| crystal | symmetry | case | experiment | functional | remark | theoretical band gap [eV] |
|---|---|---|---|---|---|---|
| AgAu2Sn4 | R-3m | - | - | LDA | - | 0.00 |
| PbCd4Te5 | R3m | - | - | HSE06 | - | 1.57 |
| HgZn2MgS4 | I-4, tetragonal | - | - | TM | - | 1.65 |
| AlAg2NaF6 | Fm-3m, cubic | under 1.5 GPa | - | DD-r2SCANH | - | 6.71 |
| copper silver sulfide (AgCuS) | Cmcm, orthorhombic | - | AgCuS (room-temperature orthorhombic (beta), Cmc21): band gap = 0.9 eV (optical diffuse reflectance) | mBJ | - | 0.55 |
| Sn3S5Se | P3m1, trigonal | - | - | TM | - | 0.18 |
| TiZrCa2N4 | P4mm, tetragonal | - | - | TASK | - | 1.77 |
| BaAuP | P-6m2 | - | - | LDA | - | 0.00 |
| Cu4Ba4TeSSe4 | P-1, triclinic | - | - | HSE06 | - | 1.81 |
| Sn2NbS4Se2 | P3m1, trigonal | - | - | LDA | - | 0.00 |
| In6Mg2SrBa | C222, orthorhombic | -4.5% biaxial strain parallel to (001), zero out-of-plane strain | - | TM | - | 0.00 |
| C2H6Zn | P21/c, monoclinic | - | - | r2SCAN+rVV10 | - | 4.58 |
| Fr2AsOF5 | I4mm, tetragonal | under 4.5 GPa | - | HSE06 | - | 5.22 |
| aluminium tetraoxycarbide (Al4CO4) | Cmc21, orthorhombic | +0.5% uniaxial deformation along [100] | - | r2SCANh | - | 5.05 |
| ZrFe2PbO6 | R32, rhombohedral | - | - | HSE06 | - | 1.89 |
| magnesium telluride (MgTe) | P42/mnm, tetragonal | +1% uniaxial deformation along [100] | unstrained MgTe (zincblende, F-43m): band gap = 3.4 eV (direct, low temperature) | r2SCAN | doubtful: the k-points may have missed a band edge, or a crossing of bands | 3.09 |
| Hf2N2O | C2/m, monoclinic | under biaxial strain of -1% in the (001) plane | - | MS2 | - | 2.12 |
| C3H12AlN | R3m, rhombohedral | under 3 GPa | - | HISS | - | 7.39 |
| Al4Cu5Pt | P3m1, trigonal | under biaxial strain of -2.4% in the (0001) plane | - | HSE06 | - | 0.00 |
| In2AgCuS3Te | Cm, monoclinic | - | - | r2SCAN | - | 0.21 |
| MgHg3S4 | R3m | +0.8% biaxial strain in the (0001) plane | - | r2SCAN+D4 | - | 0.33 |
| Zn4Hg4Se7Te | P3m1, trigonal | - | - | HSE06 | - | 0.00 |
| Na2OsCl6 | R-3 | -1.5% biaxial strain in the (0001) plane, other dimensions held | - | r2SCAN+rVV10 | doubtful | 0.22 |
| CrAsSe | Pca21, orthorhombic | up-up-down-down magnetic structure | - | HLE17 | - | 0.65 |